SevenNet-0+D3(BJ) (machine-learned potential) gives A7 elemental antimony a volume of 30.1 Å³ per atom. When Sb (R-3m) is measured, the volume is 29.99 Å³/atom (78 K, diffraction).
DFT (r2SCAN) predicts that NaAgTe (space group F-43m) has a volume of 27.1 Å³ per atom.